[MS-B86bl] SrSnZr2O6 (space group R3), 4 GPa: harmonic mean of the directional hole effective masses = 2.120 m₀
[mBEEF] Ta3Nb2W3 (space group Immm) (remark: doubtful: it includes the strain energy of another functional's geometry): E_form = -0.07 eV atom⁻¹
[r²SCAN+D3(BJ)] C8H7Cl4N2O2 (space group P2_1/m), 4.5 GPa: min. optical phonon freq. at Γ (imag. as negative) = 51.63 cm-1
[SevenNet-l3i5 (machine-learned potential)] Li2BaCrO4 (space group I-42m), with the lattice vectors of Li2SrCrO4: G_H = 32.77 GPa, Hill-averaged Young's modulus = 89.31 GPa, C11 = 160.4 GPa, C12 = 75.89 GPa, C13 = 86.44 GPa, C33 = 158.7 GPa
[AM05] BaYLiSSe2 (space group Cmcm): harmonic mean of the directional hole effective masses = 0.525 m₀
[rSCAN] Al2B3N3P2 (space group I-4m2): mean atomic volume = 9.8 Å³/atom
[WC] lead hafnate (PbHfO3) (space group R3c): mean atomic volume = 13.9 Å³/atom [experiment: PbHfO3 (Pbam): volume 14.10 Å³/atom (100 K, diffraction)]
[SevenNet-0+D3(BJ) (machine-learned potential)] C4H6N2S2Ge (space group Pmmn): E_form = -0.10 eV atom⁻¹